crystal	space group	experimental value	theory	volume [Å³ per atom]
LuCdF5	Cc	-	PBE0	13.0
CuFeO₂ (cuprous ferrite)	I4̄m2	CuFeO2 (R-3m): volume = 11.41 Å³/atom (diffraction)	r2SCAN+U	14.2
La2AcTaNb2O12	Cc	-	HSEsol	13.5
Ba₂Ti₂O₅	P4/mmm	-	r²SCAN	14.4
PdCuAl3	Cmcm	-	r²SCAN	15.3
Bi2Ge3Te6	Cm	Bi2Ge3Te6 (R3m): volume = 28.37 Å³/atom (diffraction)	r2SCAN+rVV10	30.5
FeNi2B3	Cmcm	-	r²SCAN	7.9
Ag4Co3IrO8	R-3m	-	r2SCAN+U	11.5
Pd₂PtAl₆	Immm	-	r²SCAN	17.1
Rb12Ba6O	R-3	-	r²SCAN	80.5
Ba₃Sr₂In₂Se₆	R3̄m	-	r²SCAN	33.0
LiRhCuSb	P4/nmm	-	GGA-PBEsol	14.4